First-principles data

SrCoGa [P4/nmm] | DFT-PBEsol | K0 35 GPa
ordered PtSe1.5Te0.5 [P3m1], at 2 GPa | DFT (LDA) | density of states within about 0.2 eV of the Fermi energy 0.309 states/eV per atom
CsKAg2Te2 [P-3m1], at the lattice parameters of CsKNa2Te2 | revPBE0+SOC | calculated E_gap 1.96 eV
LaWN3 [P21/m] | MS0 | calculated lowest direct band-gap energy E_dir 2.023 eV; vs lab value: LaWN3 (R3c): smallest direct gap = 2.2 eV (powder)